DFT results

formula & space group & lab value & method & result \\
\hline
rhombohedral Cr$_3$O$_6$V & R3 & - & PBE & volume 10 Å^3/atom \\
monoclinic CsLa$_2$NaO$_4$ & P2/m & - & r2SCAN+rVV10 & enthalpy of formation -2.8 eV per atom \\
monoclinic Eu$_2$Nb$_2$O$_{10}$Zr & C2/c & - & r²SCAN & enthalpy of formation -3.3 eV per atom \\
orthorhombic B$_2$IrKPt & Fdd2 & - & PBE & net spin moment 0.0 μB per atom \\
hexagonal PRe$_4$ & P6$_3$/mmc & - & PBE & density 17.86 g/cm^3; signed distance to the hull of all other phases (positive above) 98 meV atom⁻¹; cohesive energy E$_c$ 7.05 eV per atom; total density of states (TDOS) at E$_F$ 0.73 per eV per atom \\
monoclinic CrH$_2$O$_4$Sc & Cc & - & r²SCAN & volume 9 Å^3/atom \\
tetragonal Ga$_2$Th & I4$_1$/amd & - & r²SCAN & net spin moment 0.0 μB per atom \\
monoclinic AlB$_2$GaO$_6$ & P2/c & - & HSE06 & theoretical band gap 7.0 eV \\
SiOI2 & P21 & - & PBE & enthalpy of formation -1.2 eV per atom \\
monoclinic Ag$_3$Cl$_6$Fe & P2$_1$/c & - & r2SCAN+rVV10 & maximum on-site magnetic moment 3.91 μB; volume magnetization μ$_{0M}$ 0.00 T; energy change from FM to the most stable non-FM ordering -20 meV per magnetic atom \\
trigonal Cs$_2$Te$_6$Ti$_3$ & P$\bar{3}$1m & - & r²SCAN & volume 35 Å^3/atom \\
K3Ni6Ge2P4 & Cm & - & PBEsol & enthalpy of formation -0.5 eV per atom \\
CaMn2Sb2 & P-3m1 & bulk modulus = 42 GPa (single crystal, single-crystal XRD in a diamond anvil cell below 5.4 GPa) & r2SCAN+rVV10 & B$_0$ 48 GPa \\
monoclinic Be$_2$NiSiW$_2$ & C2/m & - & r²SCAN & enthalpy of formation -0.4 eV per atom \\
Co8O9 & Cm & - & r2SCAN+U & net spin moment 0.0 μB per atom \\
orthorhombic PZr$_3$ & Cmcm & - & r²SCAN & volume 20 Å^3/atom \\